Computed values

With r2SCAN+U+rVV10, we obtain for Li<sub>7</sub>W<sub>5</sub>O<sub>16</sub> [P1] a bulk modulus B<sub>0</sub> of 99 GPa.

With r²SCAN, we obtain for EuIrIn<sub>2</sub> [Cmcm] a total magnetic moment per atom of 1.7 μB per atom.

With r²SCAN, we obtain for α-lithium aluminum hexahydride an E<sub>f</sub> of -0.3 eV/atom. In the lab, it shows a formation enthalpy of -298.5 kJ/mol (least negative of the experimental literature values in a review).

With r²SCAN, we obtain for MnNi<sub>2</sub> [Cmmm] an average volume per atom of 12 Å^3/atom.

Calculations on Zn<sub>2</sub>GaCr<sub>3</sub>Se<sub>8</sub> [R-3m] (double counting: following, kelvin: 600) with r2SCAN+DMFT at 600 K, paramagnetic yield a DMFT bandgap E<sub>g</sub> in the PM phase of 1.2 eV, a maximum single-axis long-lived local moment of the paramagnetic phase from DMFT of 3.17 μB and a largest equal-time local moment along one axis in DMFT of 3.37 μB.

With r²SCAN, we obtain for intermetallic NdFe2Al [Pmma] (remark: 4f levels left out) a calculated VBM–CBM gap of 0.0 eV.

With r²SCAN, we obtain for Cu<sub>2</sub>TcI<sub>6</sub> [P2<sub>1</sub>/c] an E<sub>f</sub> of -0.2 eV/atom.

With r²SCAN, we obtain for the (021) face of Y<sub>3</sub>Ir [Pnma] (remark: perhaps lowered by a distortion) a surface formation energy of 1.1 J/m2.

With PBEsol, we obtain for La<sub>3</sub>Si<sub>2</sub> [P4/mbm] a crystallographic density D<sub>x</sub> of 5.87 g/cm3, a ΔE vs. competing phases of 13 meV per atom and an electronic density of states at the Fermi level N(E<sub>F</sub>) of 1.28 per eV per atom. Experiment gives La3Si2 (P4/mbm) a density of 5.633 g/cm³ (X-ray).

With r2SCAN+rVV10, we obtain for BaIn<sub>2</sub>Te<sub>2</sub>S<sub>2</sub> [F222] a calculated direct band gap of 2.21 eV.

Calculations on the (0001) surface of AlSiS [R-3m] with r2SCAN+rVV10 yield a surface formation energy of 0.1 J/m2.

With HSE06, we obtain for Gd<sub>3</sub>RuO<sub>7</sub> [Cmc2<sub>1</sub>] a largest atom-resolved magnetic moment of 6.88 μB, a magnetic polarization J of 0.00 T and a lowest energy among non-FM spin configurations, referenced to FM of -5 meV per magnetic atom.